DFT results

Q: What does HSE06, on the structure from r2SCAN+U give for TiMnGeO5 in P-1?
A: The high-frequency dielectric constant is 4.15.

Task: estimate the DFT-HSE06 result for TiZrPb2O6 in P4mm.
Answer: high-frequency dielectric constant 5.32, lowest zone-center optical phonon frequency 46 1/cm and highest optical phonon frequency for q → 0 including the nonanalytic term 847 1/cm
In experiments on PbZr0.5Ti0.5O3 (perovskite, P4mm), the electronic permittivity is 5.64 (film, spectroscopic ellipsometry).

Q: What does HSE06, on the structure from r2SCAN+rVV10 give for La6O16 in C2/m?
A: The high-frequency dielectric constant is 6.42.

Q: What does HSEsol give for La2PbSe4 in I-42d?
A: The high-frequency dielectric constant is 9.61, the lowest zone-center optical phonon frequency is 33 1/cm and the highest optical phonon frequency for q → 0 including the nonanalytic term is 205 1/cm.